Simulation summary

Compound; Symmetry; Case; Method; Remark; Result; experimental value
fluorite-type germanium oxide; -; -; DFT-r2SCAN; doubtful: it includes the strain energy of another functional's geometry; energy relative to the rutile phase 774.2 meV atom⁻¹; -
α-alane (aluminium hydride); -; -; DFT-PBEsol; -; B0 37 GPa; bulk modulus = 47.9 GPa (298 K, DAC XRD compression)
ZrWN; P3m1; -; DFT-PBE; -; "bulk resistivity × MFP, basal plane 13.84 10⁻¹⁶ Ω m²; ρλ figure of merit for c-axis transport 12.61 10⁻¹⁶ Ω m²"; -
alpha-molybdenum diboride; -; pressure: 10 GPa; DFT-PBEsol; -; "DOS within ~0.2 eV of EF 0.467 states/eV per atom; average Fermi velocity 6.748 10⁵ m/s; modulus of rigidity (Hill average) 184.6 GPa; VRH-averaged elastic modulus E 472.9 GPa; c11 667.8 GPa; c12 166.7 GPa"; MoB2 (phase not stated) at ambient pressure: Young's modulus = 569 GPa
CaMg2Bi2; P-3m1; at 2 GPa; HSE06@PBE; -; theoretical Eg 1.14 eV; -
rutile stannic oxide; -; -0.75% (001) biaxial strain; AM05; -; conduction-band effective mass 0.14 mₑ; unstrained SnO2 (P42/mnm): electron mass = 0.3 m_e (density-of-states)
rock-salt TiN; Fm-3m; -; optB88-vdW; -; B0 280 GPa; bulk modulus = 318 GPa (rock-salt)
W4Mo; R-3m; -; DFT-PBEsol; -; "lattice parameter a 4.454 Å; unit cell dimension c 13.63 Å; theoretical density 17.68 g/cm3; mean NN distance 2.726 Å"; -
vanadium metal; Im-3m; uniaxial strain ε = +1.5% along [001]; DFT-PBEsol; -; "e-ph resistivity at 300 K (I ∥ ab) 24.18 μΩ·cm; phonon-limited resistivity along the c axis at 300 K 24.66 μΩ·cm; conduction-electron mean free path at 300 K 1.593 nm"; "unstrained V (Im-3m): resistivity = 19.9 μΩ cm (295 K, ideal, residual resistivity subtracted); unstrained V (bcc, Im-3m): resistivity = 20 μΩ cm (300 K)"
BaHgO2; R-3m; -1% (0001) biaxial strain; PET-MAD-S 1.6+D3(BJ) (machine-learned potential); -; volume per atom 23.2 Å^3/atom; unstrained BaHgO2 (P6322): volume = 20.59 Å³/atom (diffraction)
B2 nickel monoaluminide; -; pressure: 5 GPa; DFT-PBE; -; volume per atom 11.8 Å^3/atom; NiAl (Pm-3m) at ambient pressure: volume = 11.96 Å³/atom (diffraction)
cubic cadmium(II) fluoride; -; -; DFT-PBEsol; -; volume per atom 13.0 Å^3/atom; volume = 13.03 Å³/atom (diffraction)
PbBe2P2; P-3m1; -; PET-MAD-S 1.6 (machine-learned potential); -; B0 72 GPa; -
CuInTe2; I-42d; -; DFT-PBEsol; -; "lattice parameter a 6.182 Å; unit cell dimension c 12.39 Å; theoretical density 6.079 g/cm3; mean NN distance 2.620 Å; average distance from Cu to its 4 nearest neighbors 2.555 Å"; a = 6.179, c = 12.36 Å, density = 6.1 g/cm³ (chalcopyrite)
dimagnesium germanide; I4/mcm; -; SCAN; -; DOS within ~0.2 eV of EF 0.372 states/eV per atom; -
RuIrAlCu; P3m1; -; DFT-PBEsol; -; intrinsic resistivity at 300 K 23.2 μΩ·cm; -
cubic BaSnO3; Pm-3m; at 10 GPa; PBE+D3(BJ)+SOC; doubtful; directional harmonic mean hole mass ⟨1/mh*⟩⁻¹ 0.956 mₑ; -
sodium hydrogen fluoride; R-3m; -; DFT-PBEsol; -; "lattice parameter a 3.464 Å; unit cell dimension c 13.77 Å; theoretical density 2.160 g/cm3; mean NN distance 1.435 Å; shortest Na–neighbor distance in the first coordination shell 2.307 Å; largest Na–ligand distance in the first coordination shell 2.307 Å"; a = 3.5 Å (F5_1 type), density = 2.14 g/cm³
hcp yttrium; P63/mmc; pressure: 2 GPa; PW91; -; theoretical Eg 0.00 eV; Y (α, P63/mmc) at ambient pressure: band gap = 0 eV (a metal, no gap)
caesium bismuthide; Fm-3m; -; DFT-PBEsol; -; B0 10 GPa; -
MgZnO2; R-3m; -; PBE0@PBE; -; theoretical Eg 5.18 eV; MgZnO2 (alloy, P63mc): band gap = 4.5 eV (film)
rock salt magnesium selenide; Fm-3m; -; PBEsol on HSE06 bands + SOC; -; "isotropic average of the electron mobility at T = 300 K 146.8 cm2/V·s; p-type carrier mobility at 300 K (orientational average) 23.68 cm2/V·s"; -
IrCuAl3; P3m1; -; PET-OMat-S (machine-learned potential); -; B0 132 GPa; -
BeZn3S4; P-43m; -; DFT-PBE; -; B0 75 GPa; -
calcite-type ScBO3; R-3c; at 3 GPa; DFT (LDA); doubtful; directional harmonic mean hole mass ⟨1/mh*⟩⁻¹ 1.629 mₑ; -
otavite (cadmium(II) carbonate); -; -; DFT (LDA); -; conduction-band effective mass 0.63 mₑ; -
B2 YMg; Pm-3m; -; DFT-PBEsol; -; "DOS within ~0.2 eV of EF 1.239 states/eV per atom; average Fermi velocity 2.919 10⁵ m/s; modulus of rigidity (Hill average) 21.51 GPa; VRH-averaged elastic modulus E 55.39 GPa; c11 54.29 GPa; c12 38.08 GPa"; shear modulus = 26.8 GPa (Voigt average from measured stiffnesses), C11 = 53.3 GPa, C12 = 36.4 GPa
Zn2STe; P-4m2; under biaxial strain of +3.6% in the (001) plane, other dimensions fixed; TASK; -; theoretical minimum vertical band gap 2.253 eV; -
rutile magnesium difluoride; P42/mnm; -; PET-OMAD-S (machine-learned potential); -; volume per atom 11.0 Å^3/atom; volume = 10.87 Å³/atom (diffraction)
Sc2YN3; I4/mmm; -; DFT-PBEsol; -; volume per atom 12.3 Å^3/atom; -
Li8Se3S; Pm-3m; -; HSE06+D3(BJ); doubtful: it includes the strain energy of another functional's geometry; Li2S–Li2Se mixing energy (Fm-3m endmembers as reference) 4.899 meV atom⁻¹; -
TaGeSi; I4mm; -; DFT-PBEsol; -; volume per atom 15.1 Å^3/atom; -